Simulation summary

formula  space group  system  theory  remark  result  expt.
Al3P2As  P3m1  -  GW (G0W0 from PBE)  -  computed E_g (direct) 3.159 eV  -
YNi5  P6/mmm  -  r2SCAN+rVV10  -  average DOS within approximately ±0.2 eV of the Fermi level 0.724 states/eV per atom; spin polarization near the Fermi level -53.22 %; largest local spin magnetic moment μ_spin 0.446 μB  -
manganese telluride  P6_3/mmc  -  PBE  doubtful: it relaxed to a cell whose proportions differ from the given one's by over 8%  net magnetization 2.0 μB per atom  -
lithium iodide  P6_3mc  -  PBEsol  -  a 4.495 angstrom; c 7.265 angstrom; calculated density 3.496 g cm⁻³; average distance from each atom to its closest neighbor 2.742 angstrom; shortest bond length from I to its first coordination sphere 2.742 angstrom; longest I–X distance (X = first-shell neighbor) 2.747 angstrom  LiI (Fm-3m): density = 4016 kg/m³; LiI (P63mc): a = 4.514, c = 7.311 Å (film, X-ray diffraction)
delafossite copper aluminum oxide  R-3m  -  LDA  -  computed E_g 2.0 eV  -
WTiZrSi6  P2  -1.5% biaxial strain in the (001) plane  PBEsol  -  average DOS within approximately ±0.2 eV of the Fermi level 0.246 states/eV per atom; ΔE vs. the undeformed cell 9.120 meV per atom; average of the two in-plane principal stresses (tension taken as positive) -6.891 GPa  -
Fe2BaPAs  I4mm  -  MACE-MPA-0 (machine-learned potential)  -  E_form -0.7 eV per atom  -
LiLu4AlSe8  F-43m  -  PBEsol  -  min. optical phonon freq. at Γ (imag. as negative) 38.99 1/cm  -
Zn2Cd2Se2TeS  P3  -  PBEsol  -  volume per atom 26 A^3/atom  -
ZrNbCN  R3m  at 10 GPa  MACE-MPA-0 (machine-learned potential)  -  volume per atom 11 A^3/atom  -
SiCN2H5BrCl2  Pmm2  at 1.5 GPa  rev-vdW-DF2  -  volume per atom 14 A^3/atom  -
nickel diarsenide  Pa-3  on the lattice of PtAs2  PET-OMAD-S (machine-learned potential)  -  K_0 66 GPa  -
Sr3Ge2As4  P21/c  -2% biaxial strain in the (001) plane  PBEsol  -  computed E_g 0.7 eV  -
cubic perovskite barium zirconate  -  -2.4% uniaxial strain along [110], other dimensions held  PBE  -  computed E_g (direct) 3.293 eV  unstrained BaZrO3 (cubic perovskite, Pm-3m): smallest direct gap = 5.3 eV (Γ-Γ)
zinc sulfide  P3m1  +2.4% uniaxial strain along [1-100]  r2SCAN  -  volume per atom 20 A^3/atom  unstrained ZnS (8-layer polytype, P63mc): volume = 19.71 Å³/atom (diffraction)
trigonal tellurium  -  +0.75% shear strain between [1-100] and [11-20]  LDA  -  min. optical phonon freq. at Γ (imag. as negative) 79.15 1/cm  -
PtSn2S5Se  Cm  -  LDA  doubtful: it includes the strain energy of another functional's geometry  E_form -0.5 eV per atom  -
NbHfO4  I4_1/amd  -  PBE  -  E_form -2.8 eV per atom  -
stannite Cu2CdGeSe4  I-42m  +1.5% biaxial strain in the (110) plane  PET-OMAD-S (machine-learned potential)  -  volume per atom 23 A^3/atom  -
Si4Ge2CSn  P3m1  P3m1 order with 8% unlike pairs  PBE  doubtful: it includes the strain energy of another functional's geometry  energy measured from that of the P3m1 ordering with an unlike-pair fraction of 31% -54.46 meV per atom  -
PZT 50/50  I4/m  -  r2SCAN  doubtful  m_e* 0.85 m₀  -
Al3BSb2As2  Pmm2  -  LDA  -  min. optical phonon freq. at Γ (imag. as negative) 44.00 1/cm  -
ordered AlP0.5As0.5  P3m1  on the lattice of Ga2PAs  PBEsol  -  average distance from each atom to its closest neighbor 2.384 angstrom; Al-site bond length averaged over the 4 nearest neighbours 2.402 angstrom  -
InZnY  Imma  +1.5% uniaxial strain along [010]  revPBE  -  volume per atom 23 A^3/atom  -
Ga2In3P3As2  Imm2  -  HSE06  -  computed E_g (direct) 1.401 eV  -
TlAlBi2  P4/mmm  -  PET-OMAD-S (machine-learned potential)  -  min. optical phonon freq. at Γ (imag. as negative) -29.59 1/cm  -
GaAgK2F6  Fm-3m  -  PET-OMat-S+D3(BJ) (machine-learned potential)  -  speed of sound (longitudinal, polycrystalline) 4.231 km s⁻¹; v_t (polycrystal) 1.853 km s⁻¹; Debye characteristic temperature from elastic data 247.8 K  -
MgEu2Hg2  P4/mbm  -  PBE+U  -  volume per atom 31 A^3/atom  -
GaInMn6C2  P4/mmm  -  PBEsol  -  net magnetization 1.0 μB per atom  -
LaBaAlTiO6  F-43m  on the lattice of LaPbAlTiO6  SCAN  doubtful  m_e* 1.51 m₀  -
VTi2HfO8  P-4m2  +3.6% biaxial strain in the (001) plane  PET-OMat-S (machine-learned potential)  -  ΔE vs. the undeformed cell 21.65 meV per atom; average of the two in-plane principal stresses (tension taken as positive) 7.110 GPa  -
zinc-blende GaP  F-43m  +2.4% biaxial strain in the (001) plane  PBE  doubtful  static k value 14  unstrained GaP (zincblende, F-43m): static permittivity = 11.1 (300 K)